Experiment gives CsPbI3 (Pnma) a = 10.434, b = 4.79, c = 17.761 Å (293 K, diffraction, on the paper's own axes). With HSE06, we obtain for γ-CsPbI3 (Pnma) (+0.75% biaxial strain in the (001) plane) a lattice parameter a of 10.90 Å, a lattice parameter b of 4.897 Å, a length of lattice vector c of 17.97 Å, a density ρ of 4.994 g/cm^3, an average distance from each atom to its closest neighbor of 3.345 Å and a shortest center-to-vertex distance in the Cs coordination polyhedron of 3.978 Å. Calculations on tetragonal InRu₄Sc₅ (P4/mmm) with r2SCAN yield a bulk elastic modulus of 120 GPa. With PET-OMAD-S (machine-learned potential), we obtain for rhombohedral AsI₆InK₂ (R3) (remark: without LO-TO splitting) a maximum zone-center phonon frequency (no LO-TO splitting) of 132 cm-1. Calculations on orthorhombic Al₄NbNi₂Ti (Pmm2) with HSE06 yield a theoretical energy band gap of 0.0 eV.